Calculated properties

We ran PET-OMat-S (machine-learned potential) on trigonal Ni2CuGa3 (P-3m1, #164) and found that its formation energy is -0.24 eV per atom.
Measurements on unstrained Ga2O3 (β, monoclinic) find a band gap of 4.8 eV (approximate). When Rh2O3(II)-type Ga2O3 (-1% uniaxial strain along [001]) is calculated with DFT (LDA), the calculated band gap is 2.57 eV.
When tetragonal AuInAg2 (P4/mmm, #123) is calculated with PET-OMat-S (machine-learned potential), the cell volume per atom is 19.3 Å³ per atom.
We ran r2SCAN+D3(BJ)-ATM on monoclinic Cs2ScAlTe4 (C2, #5) and found that its low-frequency dielectric constant is 7.5.
When tetragonal KAlSe2 (I4/mcm, #140) is calculated with DFT-PBEsol (remark: doubtful), the mh* (harmonic average over directions) is 0.770 m₀.
When tetragonal Nb2AlSb3 (P-4m2, #115) is calculated with HISS, the density of states within about 0.2 eV of the Fermi energy is 0.177 states/eV per atom.
When hexagonal Sc3IrGa5 (P-62m, #189) is calculated with DFT (r2SCAN), the formation energy is -0.82 eV per atom.
We ran DFT (r2SCAN) on Sc3As2Se (Immm) and found that its calculated band gap is 0.00 eV.
When tetragonal AgCu2GaO4 (I-42m, #121) is calculated with DFT (r2SCAN), the largest on-site spin moment is 0.672 μ_B.
When cubic TiRh7 (Fm-3m, #225) (+3% biaxial strain in the (001) plane) is calculated with DFT (r2SCAN), the density is 11.20 g/cc, the average nearest-neighbor distance is 2.697 angstrom, the shortest Rh–X distance (X in the first shell) is 2.697 angstrom, the longest Rh–neighbour distance in the first coordination sphere is 2.774 angstrom and the strain component in the direction normal to (001) is -2.765 %.
We ran PET-MAD-S 1.6 (machine-learned potential) on tetragonal Hg2SiTe4 (I-42m, #121) and found that its second-order elastic constant C44 is 19.54 GPa, its polycrystalline Poisson's ratio ν (Hill average) is 0.298, its longitudinal sound velocity vl (polycrystalline) is 2.509 km/s, its polycrystalline shear wave velocity is 1.347 km/s and its Debye temperature from elastic wave velocities is 137.2 K.
When cubic FeGaGe (F-43m, #216) is calculated with PBEsol+SOC, the density of states within about 0.2 eV of the Fermi energy is 0.847 states/eV per atom and the average Fermi velocity is 4.167 10⁵ m/s.
We ran rev-vdW-DF2 on rhombohedral Pd2PtSe6 (R-3, #148) (remark: doubtful: it includes the strain energy of another functional's geometry) and found that its formation energy is -0.31 eV per atom.
When PdPt2Sb2 (R-3m) (+1% uniaxial strain along [1-100]) is calculated with PET-OMat-S (machine-learned potential) (remark: without LO-TO splitting), the top zone-centre optical mode is 171 cm-1.
We ran evGW@r2SCAN on KNaBa2Br6 (R3) (+1.5% biaxial strain in the (0001) plane, other dimensions held) and found that its calculated band gap is 7.56 eV.
We ran PBEsol+DMFT on cubic Rh3Al (Pm-3m, #221) and found that its highest long-lived on-site d-electron moment in the paramagnetic (PM) phase is 0.096 μ_B, its largest equal-time local magnetic moment of any d shell is 1.234 μ_B and its QP mass enhancement is 1.181.
We ran GFN1-xTB (tight binding) on orthorhombic SnSi3CGe3 (Pmm2, #25) and found that its G_Hill is 36.22 GPa, its E_VRH is 95.53 GPa, its polycrystalline Poisson's ratio ν (Hill average) is 0.319, its empirical-model Hv is 5.469 GPa, its longitudinal sound velocity vl (polycrystalline) is 5.575 km/s and its polycrystalline shear wave velocity is 2.875 km/s.
Measurements on BiPO4 (phase not stated) at ambient pressure find a band gap of 4.2 eV (approximate value). When orthorhombic BiPO4 (Cmcm, #63) (at 8 GPa) is calculated with hybrid DFT (HSE06), the calculated band gap is 5.17 eV.
We ran hybrid DFT (HSE06) on cubic Na2LiSb (F-43m, #216) and found that its cell volume per atom is 23.0 Å³ per atom.
We ran PET-OMAD-S (machine-learned potential) on monoclinic InGaAl2N4 (Cm, #8) and found that its formation energy is -0.83 eV per atom.
We ran DFT (r2SCAN) on tetragonal Hf3TiC4 (I4/mmm, #139) and found that its density is 10.96 g/cc, its average nearest-neighbor distance is 2.271 angstrom, its lattice parameter a is 4.577 angstrom, its length of lattice vector c is 9.133 angstrom and its average nearest-neighbor distance at the 6-coordinate Ti site is 2.275 angstrom.
We ran DFT (r2SCAN) on triclinic Sc4AlIn3O12 (P-1, #2) and found that its conduction-band effective mass is 0.49 m₀.
When Co2GaGe (Fm-3m) (+4.5% biaxial strain in the (001) plane, other dimensions held) is calculated with DFT (r2SCAN), the average nearest-neighbor distance is 2.558 angstrom, the shortest Co–X distance (X in the first shell) is 2.558 angstrom and the longest Co–neighbour distance in the first coordination sphere is 2.558 angstrom.
When cubic Al2Zr2O7 (Fd-3m, #227) is calculated with hybrid DFT (HSE06), the calculated lowest direct bandgap is 1.199 eV.
When tetragonal TaAu (P4/nmm, #129) is calculated with DFT-PBEsol, the formation energy is -0.12 eV per atom.
In experiments on SiO2 (amorphous, fused quartz), the refractive index is 1.46 (visible). In experiments on SiO2 (α-quartz, P3121), the electronic permittivity is 2.4. We ran DFT (r2SCAN) on orthorhombic SiO2 (C222_1, #20) and found that its lowest zone-center optical phonon frequency (negative if imaginary) is 51.73 cm-1, its average high-frequency dielectric constant is 2.153 and its zero-frequency electronic refractive index (directional average) is 1.467.
We ran DFT-PBEsol on triclinic MgZnCdO3 (P1, #1) (remark: doubtful) and found that its low-frequency dielectric constant is 9.3.
When RbIrSe2 (P-3m1) is calculated with DFT (LDA), the formation energy is -0.61 eV per atom.
When rhombohedral Nb2AuC (R-3m, #166) (+1.5% biaxial strain in the (10-10) plane) is calculated with r2SCAN+D3(BJ)-ATM+SOC, the cell volume per atom is 15.1 Å³ per atom.
When tetragonal KBO2 (I-42d, #122) is calculated with DFT-PBEsol, the lowest zone-center optical phonon frequency (negative if imaginary) is 65.23 cm-1.
When In2Ga2TeS5 (Cm) is calculated with r2SCAN+D3(BJ), the Te–neighbour distance averaged over the 2 closest atoms is 2.574 angstrom and the S–neighbour distance averaged over the 2 closest atoms is 2.416 angstrom.
In the lab, GaAl2N3 (alloy, P63mc) shows a band gap of 4.87 eV (film, optical transmittance and reflectance). When trigonal GaAl2N3 (P31m, #157) is calculated with DD-r2SCANH, the calculated lowest direct bandgap is 5.613 eV.